First-principles data

Formula & Symmetry & Case & Method & Remark & Result & experiment \\
\hline
In$_{2}$Ga$_{2}$N$_{3}$Sb & Amm2 & - & DFT-r2SCAN & without LO-TO splitting & highest zone-center phonon 542 cm⁻¹ & - \\
B2 TiRu & Pm-3m & - & vdW-DF2 & - & density of states within about 0.2 eV of the Fermi level 0.300 states/eV per atom; mean Fermi velocity 6.449 10⁵ m/s & - \\
chalcopyrite zinc tin phosphide & I$\bar{4}$2d & +1.6% axial strain in the [001] direction & PET-OMat-S (machine-learned potential) & without LO-TO splitting & highest zone-center phonon 339 cm⁻¹ & - \\
Hf$_{2}$Cu$_{3}$Ga & R$\bar{3}$m & - & DFT-r2SCAN & - & density of states within about 0.2 eV of the Fermi level 0.704 states/eV per atom; spin polarisation near the Fermi level 30.74 %; largest spin moment on one atom 0.668 μB & - \\
Sr2IrCd & Cm & +2.25% biaxial strain in the (001) plane, other dimensions held & DFT-r2SCAN & - & density of states within about 0.2 eV of the Fermi level 0.686 states/eV per atom; mean Fermi velocity 4.241 10⁵ m/s; energy relative to the unstrained cell 12.37 meV/atom; mean in-plane stress, positive in tension 2.328 GPa & - \\
Rb2K2BeAs2 & R-3m & - & PBE0 & - & bulk modulus 16 GPa & - \\
SrAgSeCl & P4/nmm & at the lattice parameters of SrAgTeCl & DFT-r2SCAN & - & mean distance to the nearest neighbour 2.912 Å; mean distance from the Se site to its 4 nearest neighbours 2.846 Å & - \\
WNi3MgZn & I4/mmm & - & DFT-HSE06 & - & volume 13 Å³ per atom & - \\
ordered Sn$_{0.5}$Ge$_{1.5}$C & P3m1 & (0001) plane strained biaxially by -0.8% & DFT-HSE06 & - & calculated band gap 0.0 eV & - \\
Cu$_{2}$CaGeS$_{4}$ & I$\bar{4}$2m & - & DFT-PBEsol & - & elastic Debye temperature 249.8 K & - \\
FrCs$_{3}$Br$_{4}$Cl$_{4}$ & Amm2 & - & DFT-PBEsol & - & electron effective mass 1.10 electron masses & - \\
WC-type niobium mononitride & - & - & DFT-r2SCAN & - & density of states within about 0.2 eV of the Fermi level 0.089 states/eV per atom; shear modulus (Hill average) 227.2 GPa; Young's modulus (Hill average) 555.1 GPa; elastic constant C11 602.7 GPa; elastic constant C12 215.9 GPa; elastic constant C13 138.3 GPa & NbN (hexagonal epsilon, P63/mmc): shear modulus = 201 GPa (ceramic, 300 K, ultrasonic measurements); NbN (hexagonal): Young's modulus = 480 GPa \\